First-principles data

| crystal | space group | system | theory | remark | result | lab value |
|---|---|---|---|---|---|---|
| BaCu₃ | R3̄m | - | SOGGA11 | - | density of states within about 0.2 eV of the Fermi level 0.431 states/eV per atom | - |
| NaBiF4 | I41/amd | on the lattice of AgBiF4 | PBEsol | - | static permittivity 37 | - |
| SiH3Cl | Cmc21 | at 4 GPa | HSE06+D3 | doubtful: two programs disagree under rVV10 | lattice constant a 6.410 Å; lattice constant b 5.101 Å | - |
| Ba₂RhNbO₆ | Fm3̄m | - | r2SCAN | - | lowest optical phonon at the zone centre (negative if imaginary) 124.6 cm⁻¹; mean lattice thermal conductivity at 300 K 10.43 W/(m K); mean lattice thermal conductivity at 300 K with a single isotope of each element 10.47 W/(m K) | - |
| Ir4Sb4TeSe3 | R3 | - | HSE06 | - | energy of formation -0.6 eV/atom | - |
| Pt₂IrSi₃ | P4/mmm | - | BLYP | - | density of states within about 0.2 eV of the Fermi level 0.426 states/eV per atom | - |
| Ca₃SeC₃ | Cmmm | +0.5% [010] uniaxial strain | PBEsol+D4 | - | lowest optical phonon at the zone centre (negative if imaginary) 45.91 cm⁻¹ | - |
| Ba₃Ti₂O₇ | I4/mmm | - | MACE-MPA-0 (machine-learned potential) | - | lowest optical phonon at the zone centre (negative if imaginary) -196.7 cm⁻¹ | - |
| AgCuAl₃ | I4mm | - | EAM (force field) | - | volume 16 Å³/atom | - |
| C54 TiGe2 | Fddd | -1.5% uniaxial strain along [001], other dimensions held | PET-OMAD-S (machine-learned potential) | without LO-TO splitting | top optical phonon 332 cm-1 | - |
| CdP2 | Pna21 | -2.4% biaxial strain in the (001) plane | PBEsol | - | computed smallest direct gap 1.535 eV | unstrained CdP2 (P43212): band gap 2.02 eV (single crystal, 293 K) |
| SiGe₅ | Imm2 | - | LDA | - | volume 21 Å³/atom | - |
| Y₅Si₂O₁₂ | C2/m | - | r2SCAN | - | mean distance from Y to its 6 nearest neighbours 2.293 Å | - |
| AgAuCuTaTe₄ | P222 | - | r2SCAN | - | lowest optical phonon at the zone centre (negative if imaginary) 38.50 cm⁻¹ | - |
| La₂Ag₄Zn₃In | Amm2 | - | HSE06 | - | volume 22 Å³/atom | - |
| Mo3S4Se2 | P3m1 | - | r2SCAN | doubtful: it includes the strain energy of another functional's geometry | energy of formation -0.6 eV/atom | - |
| W₂InGaO₈ | Imm2 | - | PBEsol | - | lowest optical phonon at the zone centre (negative if imaginary) 85.22 cm⁻¹ | - |
| In₂PSb | C2/m | - | r2SCAN | - | volume 24 Å³/atom | - |
| L12 PtNi3 | Pm-3m | +1% biaxial strain in the (110) plane | PBEsol | - | volume 12 Å³/atom | - |
| FeCo₂Ga₄ | I4/mmm | - | LDA | doubtful: the cells may be in different spin or electronic states, so their differences needn't come from the stated change | density of states within about 0.4 eV of the Fermi level 0.614 states/eV per atom | - |
| MgSO4 | I41/amd | - | PBEsol | - | shear modulus (Hill average) 48.19 GPa; Young's modulus (Hill average) 123.8 GPa; elastic constant C11 145.4 GPa; elastic constant C12 28.43 GPa; elastic constant C13 82.25 GPa | - |
| Ba₆Sr₂MgCa₃ | Imm2 | - | HSE06 | - | volume 54 Å³/atom | - |
| LiGaSi2O6 | C222 | on the lattice of LiAlSi2O6 | HSE06 | - | computed band gap 6.5 eV | - |
| LaRuIrGa₂ | I4̄m2 | - | HSE06 | - | energy of formation -0.7 eV/atom | - |
| Sn₂PtS₆ | C2/m | - | r2SCAN+rVV10 | - | energy of formation -0.6 eV/atom | - |
| Na₂SnTeO₆ | R3̄ | - | TASK | - | hole mass (harmonic mean over directions) 2.562 m_e | - |
| C15 TiCo2 | Fd-3m | +2% biaxial strain in the (110) plane | LDA | - | density of states within about 0.2 eV of the Fermi level 1.452 states/eV per atom | - |
| Ni₂B | I4/mcm | - | HSE06 | without LO-TO splitting | top optical phonon 459 cm-1 | - |
| Hg₂Cd₃S₄Se | R3m | +2% (0001) biaxial strain | HISS | - | computed smallest direct gap 1.159 eV; energy relative to the unstrained cell 6.610 meV/atom; mean in-plane stress, positive in tension 2.026 GPa | - |
| Rh₂ZnGe | P4/mmm | - | PET-MAD-S 1.6 (machine-learned potential) | - | bulk modulus 168 GPa | - |
| W3Rh | Pm-3n | - | r2SCAN+SOC | - | volume 15 Å³/atom | - |
| BaSr3Br4I4 | I4mm | - | r2SCAN | - | energy of formation -2.3 eV/atom | - |